{"formula": "ZnBeTe2", "sg": "I-42d", "xc": "G0W0 with spin-orbit coupling", "theoretical energy gap [eV]": 2.88}
{"formula": "Mg3ZnO4", "sg": "Pm-3m", "xc": "r²SCAN", "average volume per atom [A^3/atom]": 9.4}
{"formula": "CrIr2V3O12 (chromium iridium vanadium oxide)", "sg": "Imm2", "xc": "Slack's formula on r2SCAN+U's elastic constants", "lattice thermal conductivity estimated with the Slack equation at 300 K [W/m·K]": 1.7}
{"formula": "CuScO2 (copper scandium oxide)", "sg": "P3m1", "xc": "r2SCAN+U", "calculated density [g/cm^3]": 5.00, "energy relative to competing phases [meV per atom]": 134}
{"formula": "K2C8Br", "sg": "R-3m", "xc": "r²SCAN", "spectral width of the transparent region above the lowest plasmon frequency [eV]": 1.32, "hyperbolic bandwidth [eV]": 1.45, "chroma C*": 63, "lightness in CIE L*a*b* colour space": 47, "CIE a*": 48, "CIE 1976 colour parameter b*": 42}
{"formula": "Ba2BiAlO6 (barium bismuth aluminum oxide)", "sg": "Fm-3m", "case": "start: HSE06, carriers: electrons", "xc": "G0W0 from HSE06", "smallest principal electron effective mass (G₀W₀) [m_0]": 0.21, "largest principal electron effective mass (G₀W₀) [m_0]": 0.21, "assured electron density-of-states effective mass (G0W0) [m_0]": 0.20, "n-type Fermi surface complexity factor N_v*K* from G0W0": 1, "assured electron complexity factor (G0W0)": 1}
{"formula": "Ga3OCl5", "sg": "P-1", "xc": "HSE06", "theoretical smallest direct band-gap energy E_g,dir [eV]": 4.92}
{"formula": "Ca2GeSi", "sg": "Amm2", "xc": "r²SCAN", "calculated density [g/cm^3]": 3.12, "energy relative to competing phases [meV per atom]": 6, "E_coh per atom [eV per atom]": 3.86, "total DOS at the Fermi energy [per eV per atom]": 0.36}
{"formula": "HgMo3Se6 (mercury molybdenum selenide)", "sg": "P-3m1", "xc": "MPB, on r2SCAN+rVV10 with the gap of HSE06", "minimum pitch between two waveguides at 1550 nm [nm]": 735}
{"formula": "Pd4CuH2", "sg": "I4/m", "xc": "r²SCAN", "modulus of rigidity [GPa]": 33, "modulus of elasticity in tension [GPa]": 93}
{"formula": "Sr2SnO4", "sg": "P-62m", "xc": "r²SCAN", "average volume per atom [A^3/atom]": 14.4}
{"formula": "BaAg2Te2", "sg": "Pnma", "xc": "HSE06+D3", "net spin moment [μB per atom]": 0.00}
{"formula": "CuPd3O4 (copper palladium oxide)", "sg": "Pmna", "case": "temperature: 300", "xc": "HSE06", "Γ_4ph/Γ_total of heat-carrying modes (300 K, BTE, HSE06) [%]": 6.4, "phonon MFP at 50% of cumulative κ_L at 300 K from the HSE06 Boltzmann transport equation [nm]": 215.2, "HSE06 gain in phonon thermal conductivity at 300 K on removing isotope scattering [%]": 10.1}
{"formula": "LiNbO3-type ZnSnO3", "sg": "R3c", "xc": "r²SCAN", "a-axis lattice thermal conductivity at 300 K (r2SCAN, phonon BTE) [W/m·K]": 7.70, "κ_L along b at 300 K (r2SCAN, phonon BTE) [W/m·K]": 7.70, "phonon thermal conductivity along the c axis at 300 K from r2SCAN Boltzmann transport calculations [W/m·K]": 8.80, "phonon mean free path at 50% cumulative lattice thermal conductivity at 300 K (BTE, r2SCAN) [nm]": 63.0, "average LTC at 300 K excluding isotope scattering, from r2SCAN Boltzmann transport calculations [W/m·K]": 8.16, "four-phonon contribution to the total scattering rate of heat-carrying phonons at 300 K (BTE, r2SCAN) [%]": 12.5}
{"formula": "Sc4SbSeBr4", "sg": "P3m1", "xc": "r²SCAN", "E_f [eV per atom]": -1.65}
{"formula": "Pb2TiO4 (lead titanium oxide)", "sg": "P4_2/mbc", "xc": "r2SCANh, of the electrons alone, at long wavelengths", "n_max − n_min": 0.047, "refractive index n": 2.335}
{"formula": "(21-30)-oriented γ-MnS surface", "xc": "r2SCAN+rVV10", "E_surf [J/m2]": 0.75}
{"formula": "Co2Ni5Si14 (cobalt nickel silicide)", "sg": "C2/m", "xc": "r²SCAN", "bulk modulus K [GPa]": 181}
{"formula": "LaAg4Cd7 intermetallic", "sg": "I-4", "xc": "r²SCAN", "modulus of rigidity [GPa]": 15, "modulus of elasticity in tension [GPa]": 43}
{"formula": "Sc5SiSe4", "sg": "I4/m", "xc": "r²SCAN", "λ⟨ω²⟩ [meV²]": 174, "r2SCAN logarithmically averaged phonon energy ħω_log, with the spin-orbit coupling correction if any [meV]": 19.7}
{"formula": "RbRh2As2 (rubidium rhodium arsenide)", "sg": "I4/mmm", "xc": "r²SCAN", "calculated density [g/cm^3]": 6.48, "energy relative to competing phases [meV per atom]": -132, "E_coh per atom [eV per atom]": 4.18, "total DOS at the Fermi energy [per eV per atom]": 0.30}
{"formula": "Y4C5 (yttrium carbide)", "sg": "Pbam", "xc": "Meep, on r2SCAN", "polarization extinction ratio (PER) of the wire grid at 365 nm [dB]": 12.7, "WGP transmission T (λ = 365 nm) [%]": 68}
{"formula": "Li2ZnCl4 (lithium zinc chloride)", "sg": "Fd-3m", "xc": "r²SCAN", "average volume per atom [A^3/atom]": 19.6, "experiment": "volume 19.77 Å³/atom (diffraction)"}
{"formula": "SrCN2", "sg": "Pnnm", "xc": "HSEsol", "total (electronic + ionic) dielectric constant": 7.6}